Bi1 I6 Rb1 Tl2 (space group Fm-3m) by PBE0 => calculated VBM–CBM gap 4.02 eV
Ni3Al4 (space group C2/m), -1.6% uniaxial strain along [100] by PBE => calculated VBM–CBM gap 0.00 eV
α-SnSe (space group Pnma), +1.2% biaxial strain in the (100) plane by rev-vdW-DF2 => calculated VBM–CBM gap 0.62 eV [measured: unstrained SnSe (Pnma): band gap = 0.9 eV (indirect)]
Ag1 Li1 P2 S6 (space group C2), -1.5% biaxial strain parallel to (010), zero out-of-plane strain by GLLB-SC => calculated VBM–CBM gap 2.48 eV
ordered AlP₀.₅As₀.₅ (space group P-4m2) by HSE06@PBE => calculated VBM–CBM gap 1.93 eV
Al1 Ga1 O3 (space group R-3), lattice parameters set to GaFeO₃ values by PBEsol => calculated VBM–CBM gap 3.17 eV [measured: Al1 Ga1 O3 (alloy, R-3c): band gap = 6.45 eV (film, XPS energy-loss onset)]
Co3 Ni1 Si8 (space group C2/m), -0.5% biaxial strain parallel to (001) by PBE => calculated VBM–CBM gap 0.00 eV
ordered In₀.₄Ga₀.₆N (space group R3m), +2% biaxial strain parallel to (0001) by SCAN => calculated VBM–CBM gap 0.46 eV [measured: In0.4Ga0.6N (alloy, P63mc): band gap = 2.05 eV (film, optical transmission)]
As2 Zn3 (space group Pn-3m), lattice parameters set to Zn₃P₂ values by PW91 => calculated VBM–CBM gap 0.00 eV [measured: unstrained As2 Zn3 (α): band gap = 0.93 eV (298 K)]
orthorhombic perovskite LaScO₃ by r2SCAN => calculated VBM–CBM gap 4.57 eV [measured: band gap = 6.0 eV (onset of optical conductivity)]
GeSe, sheet, -3% biaxial strain in its plane by r2SCAN (remark: doubtful: the k-points may have missed a band edge, or a crossing of bands) => calculated VBM–CBM gap 0.58 eV
orthorhombic FeS₂, +1% biaxial strain parallel to (001) by GW (G₀W₀@PBEsol) (remark: doubtful: the step to a band edge, which was taken from another method's bands, may not hold here) => calculated VBM–CBM gap 0.75 eV
ordered HgSe₀.₅Te₀.₅ (space group R3m), lattice parameters set to Cd₂SeTe values by PBE0 (remark: doubtful: the k-mesh, or the interpolation on it, may be too coarse) => calculated VBM–CBM gap 0.45 eV
CuPt-ordered InGaSb2 (space group R3m) by HSE06 => calculated VBM–CBM gap 0.00 eV [measured: Ga0.5In0.5Sb (alloy, F-43m): band gap = 0.34 eV]
O3 Sr1 Zr1 (space group Pm-3m), lattice parameters set to SrTiO₃ values by LDA => calculated VBM–CBM gap 3.39 eV
HfTiO4 (space group P-4m2), on the lattice of HfZrO4 by GW (G₀W₀@PBE) => calculated VBM–CBM gap 3.49 eV [measured: HfTiO4 (orthorhombic, Pbcn): optical gap = 3.42 eV (film, as deposited, indirect allowed transition, XPS Hf:Ti 0.48:0.52, optical absorption)]
ordered CdS₀.₅Se₀.₅ (space group Pmn2₁) by PBE+D3(BJ) => calculated VBM–CBM gap 0.73 eV
In1 Te1, 2D sheet by GLLB-SC => calculated VBM–CBM gap 1.89 eV
ordered Sc₀.₇₅In₀.₂₅N (space group Cmmm), uniaxial strain ε = +1% along [001] by GW (G₀W₀@PBE) => calculated VBM–CBM gap 1.68 eV
ordered HgSe₀.₂Te₀.₈ (space group R3m), lattice parameters set to Cd₅SeTe₄ values by PBE+D3 => calculated VBM–CBM gap 0.00 eV
Ge2 In1 Sb1 Te5 (space group P3m1), P3m1 ordering, 20% unlike pairs by r2SCAN => calculated VBM–CBM gap 0.21 eV
Mg4S2SeTe (space group P3m1), -4.5% biaxial strain in the (0001) plane by PBE => calculated VBM–CBM gap 0.93 eV
Al1 Ga2 N3 (space group I-4m2) by HSE06@PBE => calculated VBM–CBM gap 3.77 eV [measured: Al1 Ga2 N3 (alloy, P63mc): band gap = 4.09 eV (film, photoluminescence peak)]
Al2 Cd1 Hf1 O6 (space group P-3m1), +1.5% biaxial strain parallel to (0001) by PBE => calculated VBM–CBM gap 1.82 eV
InGa4P5 (space group R3m), at 1.5 GPa by PBE0 => calculated VBM–CBM gap 2.65 eV
AgCuAl2 (space group P-6m2), +1% biaxial strain in the (10-10) plane by PBEsol => calculated VBM–CBM gap 0.00 eV
Al2 N1 P1 (space group R3m), -2.4% biaxial strain parallel to (0001) by PBEsol => calculated VBM–CBM gap 0.00 eV
O3 Rb2 Te1 (space group C2/m), +2% biaxial strain parallel to (010) by HSE06@PBE => calculated VBM–CBM gap 4.85 eV
ordered In₀.₅Al₀.₅Sb (space group I-42d), +1% biaxial strain parallel to (001) by HSE06 => calculated VBM–CBM gap 1.09 eV
CuGaAsCl (space group I212121) by HSE06 (remark: doubtful: the step to a band edge, which was taken from another method's bands, may not hold here) => calculated VBM–CBM gap 1.22 eV
ordered Hg₀.₂₅Zn₀.₇₅S (space group Pm), at 1.5 GPa by PBE0@PBE => calculated VBM–CBM gap 3.04 eV
O4 Si1 Ti1 (space group Cc) by HSE06 => calculated VBM–CBM gap 5.55 eV